First-principles data

Calculations on BaPbO2 (space group C2/c) with DFT-HSE06 yield a calculated minimum vertical gap between the valence and conduction bands of 2.57 eV.
With DFT-r2SCAN, we obtain for Na4MgCr3O12 (space group Ia-3, no. 206) a calculated minimum vertical gap between the valence and conduction bands of 2.98 eV.
With DFT-HSE06, we obtain for BaTeO3 (space group R3m, no. 160) a calculated minimum vertical gap between the valence and conduction bands of 2.16 eV. Measurements on BaTeO3 (P21/m) find a smallest direct gap of 3.8 eV (powder, diffuse reflectance).
With DFT-HSE06, we obtain for SnBrF (space group Pnma, no. 62) a calculated minimum vertical gap between the valence and conduction bands of 3.95 eV.
Calculations on CsAu (space group Pnma, no. 62) with DFT-HSE06 yield a calculated minimum vertical gap between the valence and conduction bands of 0.85 eV.
With DFT-HSE06, we obtain for BeB2Se4 (space group Pc, no. 7) a calculated minimum vertical gap between the valence and conduction bands of 3.15 eV.
Calculations on Ba2TiSnO6 (space group Fm-3m) with r2SCANh yield a calculated minimum vertical gap between the valence and conduction bands of 4.41 eV and a ρ of 6.72 g/cm3.
Calculations on BSBr (space group Cc, no. 9) with DFT-HSE06 yield a calculated minimum vertical gap between the valence and conduction bands of 3.43 eV.
Calculations on Cs3VO4 (space group Imm2) with DFT-HSE06 yield a calculated minimum vertical gap between the valence and conduction bands of 5.23 eV.
With DFT-HSE06, we obtain for Na4OI2 (space group I4/mmm) a calculated minimum vertical gap between the valence and conduction bands of 3.64 eV.
With DFT-r2SCAN, we obtain for NbS2Cl2 (space group C2/m, no. 12) a calculated minimum vertical gap between the valence and conduction bands of 1.73 eV.
With DFT-HSE06, we obtain for In3AsSe3 (space group Pmm2, no. 25) a calculated minimum vertical gap between the valence and conduction bands of 1.01 eV.
With r2SCAN+rVV10, we obtain for BaP3 (space group P21/c) a calculated minimum vertical gap between the valence and conduction bands of 1.70 eV.
With DFT-HSE06, we obtain for α-MgSO4 a calculated minimum vertical gap between the valence and conduction bands of 7.87 eV.
Calculations on Sr(BrO3)2·H2O (space group C2/c, no. 15) with DFT-HSE06 yield a calculated minimum vertical gap between the valence and conduction bands of 6.00 eV.
With DFT-r2SCAN, we obtain for K2Nb2Si3O12 (space group P-6, no. 174) a calculated minimum vertical gap between the valence and conduction bands of 3.25 eV.
Calculations on Zn(OH)2 (space group P-3m1) with DFT-HSE06 yield a calculated minimum vertical gap between the valence and conduction bands of 4.79 eV.
Calculations on Na2PdBr6 (space group P-31m, no. 162) with rev-vdW-DF2 yield a calculated minimum vertical gap between the valence and conduction bands of 1.22 eV.
Calculations on TbAgTe2 (space group P-421m, no. 113) with DFT-HSE06 (remark: 4f levels left out) yield a calculated minimum vertical gap between the valence and conduction bands of 1.52 eV.
With DFT-HSE06, we obtain for Na2Zn(N3)4 (space group I-42m, no. 121) a calculated minimum vertical gap between the valence and conduction bands of 5.20 eV.
With DFT-HSE06, we obtain for OsSbSe (space group P21/c, no. 14) a calculated minimum vertical gap between the valence and conduction bands of 1.93 eV.
Calculations on BaCu2Se2 (space group I4/mmm) with DFT-HSE06 yield a calculated minimum vertical gap between the valence and conduction bands of 1.22 eV. Measurements on BaCu2Se2 (Pnma) find a band gap of 1.63 eV (diffuse reflectance).
With DFT-HSE06, we obtain for Cs2Cu2SnTe4 (space group C222, no. 21) a calculated minimum vertical gap between the valence and conduction bands of 0.83 eV.
Calculations on CdSiAs2 (space group P-42c) with DFT-HSE06 yield a calculated minimum vertical gap between the valence and conduction bands of 0.59 eV, a ρ of 5.01 g/cm3 and an energy relative to competing phases of 59 meV/atom. As measured, CdSiAs2 (chalcopyrite, I-42d) has a band gap of 1.55 eV (298 K, direct) and a density of 5.117 g/cm³ (X-ray).
Calculations on Ca4Cu2P3I (space group P-3m1, no. 164) with DFT-HSE06 yield a calculated minimum vertical gap between the valence and conduction bands of 1.47 eV.
With DFT-HSE06, we obtain for Pb2(BO3)F (space group P321, no. 150) a calculated minimum vertical gap between the valence and conduction bands of 4.68 eV.
With DFT-HSE06, we obtain for ZnScGaO4 (space group R3m, no. 160) a calculated minimum vertical gap between the valence and conduction bands of 4.21 eV, a ρ of 5.13 g/cm3 and an energy relative to competing phases of 33 meV/atom.
With DFT-HSE06, we obtain for NaAcTi2O6 (space group Amm2, no. 38) a calculated minimum vertical gap between the valence and conduction bands of 3.75 eV.
Calculations on Tl2PbSiS4 (space group Cm, no. 8) with DFT-HSE06 yield a calculated minimum vertical gap between the valence and conduction bands of 1.89 eV.
Calculations on InI (space group Cmcm) with DFT-HSE06 yield a calculated minimum vertical gap between the valence and conduction bands of 1.60 eV.
With DFT-HSE06, we obtain for RbNa2Nb3O9 (space group P6mm, no. 183) a calculated minimum vertical gap between the valence and conduction bands of 4.89 eV.
Calculations on CsCuO2 (space group Cmcm, no. 63) with DFT-HSE06 yield a calculated minimum vertical gap between the valence and conduction bands of 3.34 eV, a ρ of 4.28 g/cm3 and an energy relative to competing phases of -34 meV/atom.